PBE+U run on lithium tetrafluoronickelate(II) (space group Imma) finished: largest atomic spin magnetic moment = 1.830 μ_B
PBEsol+U run on rutile-type nickel(II) fluoride, uniaxial ε_[110] = +1.6%, ε⊥ = 0 finished: largest atomic spin magnetic moment = 1.824 μ_B [expt.: unstrained NiF2 (rutile, P42/mnm): ordered moment 2 μB (for Ni)]
HSEsol run on ScBi2FeO6 (space group R3), [0001] axis strained uniaxially by +0.75% (remark: not the ground state) finished: largest atomic spin magnetic moment = 3.970 μ_B
PBE+U run on cobalt aluminum oxide (space group Fd-3m), +2.4% isotropic strain within the (001) plane finished: largest atomic spin magnetic moment = 2.728 μ_B [expt.: unstrained CoAl2O4 (spinel, Fd-3m): ordered moment 1.9 μB (for Co, collinear, along [001])]
HSE06 run on Y2CoTiO6 (space group Fm-3m), in the La2CoTiO6 lattice (remark: doubtful: the run may have ended in a false, metastable or unconverged electronic or spin state) finished: largest atomic spin magnetic moment = 0.883 μ_B
PBE+U run on chromium ferrite (space group Imma) finished: largest atomic spin magnetic moment = 4.290 μ_B
PBE+U run on LiAgNi2F6 (space group Cmcm) finished: largest atomic spin magnetic moment = 1.830 μ_B
revPBE run on manganese(II) sulfide (space group R-3m), +3% isotropic strain within the (10-10) plane finished: largest atomic spin magnetic moment = 4.308 μ_B [expt.: unstrained MnS (α, Fm-3m): ordered moment 5 μB (for Mn, low temperature, neutron diffraction)]
PBE+U run on Mg3Eu4Ga2Sn3 (space group P63/mmc) finished: largest atomic spin magnetic moment = 6.800 μ_B
PBE run on NaMnH3 (space group Pm-3m), +1.5% biaxial strain in the (111) plane (remark: not the ground state) finished: largest atomic spin magnetic moment = 3.709 μ_B
PBEsol run on spinel manganese gallate, [110] axis strained uniaxially by -3% finished: largest atomic spin magnetic moment = 4.325 μ_B, strain-induced change in total energy = 5.799 meV atom⁻¹, σ (uniaxial, tension positive) = -5.644 GPa [expt.: MnGa2O4 (spinel, Fd-3m): ordered moment 3.6 μB (for Mn, Mn2+ on tetrahedral A sites, neutron diffraction)]
r²SCAN run on Sr3PbV2O9 (space group P-62c) finished: largest atomic spin magnetic moment = 0.000 μ_B
r²SCAN run on strontium nickel tungstate (space group Fm-3m), in the Ba2NiWO6 lattice finished: largest atomic spin magnetic moment = 1.707 μ_B [expt.: unstrained Sr2NiWO6 (tetragonal B-site ordered double perovskite, I4/m): ordered moment 1.9 μB (for Ni, 1.5 K, neutron powder diffraction)]
r²SCAN run on Li2Mn3NbO8 (space group Cc) finished: largest atomic spin magnetic moment = 3.720 μ_B
PBEsol run on Ba2CuS3 (space group P-6), 3 GPa finished: largest atomic spin magnetic moment = 0.000 μ_B
PBE run on CaLaRu2O6 (space group Fm-3m) (remark: doubtful) finished: largest atomic spin magnetic moment = 0.793 μ_B
PBE run on FeSbS4 (space group Cmmm) finished: largest atomic spin magnetic moment = 1.969 μ_B
PBE run on MgMnO3 (space group I4/mcm) finished: largest atomic spin magnetic moment = 2.183 μ_B [expt.: MgMnO3 (R-3): ordered moment 2.527 μB (for Mn, 3 K, powder neutron diffraction)]
r²SCAN run on TiFe3O6 (space group R3), +2% isotropic strain within the (0001) plane finished: largest atomic spin magnetic moment = 3.961 μ_B
PBEsol run on spinel cadmium chromite, ↑↓↑↓ spin stacking of (001) planes finished: largest atomic spin magnetic moment = 2.740 μ_B, total energy with respect to the ferromagnetically initialized calculation = -12.94 meV per Cr atom
HSE06 run on CuMnO2 (space group C2/m) (remark: not the ground state) finished: largest atomic spin magnetic moment = 3.355 μ_B [expt.: ordered moment 3.03 μB (for Mn, roughly, at 4 K, by neutron diffraction, on a powder)]
PBE+U run on La3CrPbO8 (space group Cmcm) finished: largest atomic spin magnetic moment = 1.040 μ_B
PBE+U run on Sn2NiB2O6 (space group P21/c) finished: largest atomic spin magnetic moment = 1.790 μ_B
r²SCAN run on Cu8CrO6 (space group P63cm) finished: largest atomic spin magnetic moment = 3.180 μ_B